First-principles data

formula; space group; functional; mean atomic volume [A^3/atom]; measured
monoclinic TbS2; #14; r²SCAN+rVV10; 20.0; -
Ca2YAu3; Cmmm; r²SCAN+rVV10; 22.9; -
hexagonal Sc2InO; #194; r2SCAN; 16.8; -
tetragonal NdSbTe; #129; r²SCAN+rVV10; 29.7; -
Ba3ZnGa; Cmcm; r²SCAN+rVV10; 38.7; -
LaAg2Zn3; P6/mmm; r2SCAN; 19.2; -
rhombohedral TmIn(BO3)2; #148; HSE06; 10.9; -
TaNi3; Pmmn; r2SCAN; 12.0; volume = 12.34 Å³/atom (diffraction)
tetragonal Rh8Sn; #139; r2SCAN; 14.4; -
Zr3GaC2; P63/mmc; r2SCAN; 15.7; -
Hf6Sn2As; P-62m; r2SCAN; 20.9; -
Mg5In3; Cmmm; optB86b-vdW; 22.7; -
SmFe2Co2B; Cmm2; r2SCAN; 13.1; -
In2TeS4; I4/m; r2SCAN; 26.7; -
trigonal BaSn4O9; #150; HSE06; 16.1; -
hexagonal SrAlGe; #187; r2SCAN; 25.4; -
hexagonal LaAuSn; #186; r2SCAN; 26.4; -
anti-ThCr2Si2-type La2BiO2; -; r²SCAN+rVV10; 23.3; -
half-Heusler ZrPtSn; -; optB86b-vdW; 21.6; -
monoclinic Ba3TiTa4O15; #7; r2SCAN; 13.7; -
cubic RbMgBO3; #198; HSE06; 14.0; -
hexagonal MgB2; -; r2SCAN; 9.6; volume = 9.68 Å³/atom (diffraction)
monoclinic Sr2TaN3; #15; HSE06; 17.8; volume = 17.68 Å³/atom (diffraction)
cubic Ba; #229; HSE06; 67.0; volume = 62.50 Å³/atom (5 K, diffraction)
monoclinic La3Ir2O; #15; r2SCAN; 23.8; -
CuGa2AsS2; I-4m2; HSE06; 20.3; -
orthorhombic NaAg6Al6; #71; r2SCAN; 17.5; -
orthorhombic V4O9; #62; r²SCAN+U; 11.6; volume = 11.76 Å³/atom (diffraction)
C15 MgZn2; Fd-3m; r2SCAN; 16.1; MgZn2 (P63/mmc): volume = 16.23 Å³/atom (diffraction)
orthorhombic Sc3Fe; #63; r2SCAN; 20.8; -
monoclinic Cu2SiSe3; #9; r2SCAN; 20.7; -
rhombohedral Ca3SnTe4; #166; HSE06; 32.6; -